Computed values

B1 LaS, (001) in-plane biaxial strain of +1% / PET-OMat-S (machine-learned potential) / volume 25.8 Å³/atom; vs measured: unstrained LaS (Fm-3m): volume 25.08 Å³/atom (diffraction)
RbMgInP2 (space group P-4m2) / PET-MAD-S 1.6 (machine-learned potential) / formation energy -0.56 eV/atom
Ruddlesden–Popper KLaTiO₄, (001) in-plane biaxial strain of +1.6% / GGA-PBEsol / mean electron effective mass 0.80 m_e
TaVC2 (space group R-3m) / GGA-PBEsol / elastic constant C13 189.1 GPa / elastic constant C33 591.7 GPa / elastic constant C44 259.8 GPa / Poisson's ratio (Hill average) 0.213 / longitudinal speed of sound in a polycrystal 7.689 km/s / transverse speed of sound in a polycrystal 4.641 km/s
ScAlO₃ perovskite (space group Pnma, no. 62), (010) in-plane biaxial strain of -0.75% / PET-OMat-S (machine-learned potential) / volume 9.5 Å³/atom; vs measured: unstrained ScAlO3 (Pnma): volume 9.30 Å³/atom (293 K, diffraction)
AgH2OCl (space group Cmcm) / HSE / calculated smallest direct gap 3.607 eV
In₂GaAlS₆ (space group P6̄m2, no. 187), 4 GPa / LAK / calculated smallest direct gap 1.568 eV
ordered Cd₀.₈Zn₀.₂Te (space group Imm2, no. 44) / Stillinger-Weber (force field) / volume 32.8 Å³/atom
SnReSe4 (space group P3m1), at 1.5 GPa / DFT-LDA / net magnetic moment 0.12 μB/atom
ordered W₀.₅Mo₀.₅Se₂ (space group C2/m, no. 12), -3% uniaxial deformation along [010] / GFN1-xTB (tight binding) / calculated smallest direct gap 1.357 eV; vs measured: unstrained W0.5Mo0.5Se2 (alloy, P63/mmc): smallest direct gap 1.6 eV (80 K, reflectance)
ordered Cd₀.₅Hg₀.₅S (space group Ima2, no. 46) / AM05 / formation energy -0.53 eV/atom
ordered PbS₀.₇₅Se₀.₂₅ (space group Cmmm, no. 65) / GGA-PBE / longest distance from Se to its first shell of neighbours 3.070 Å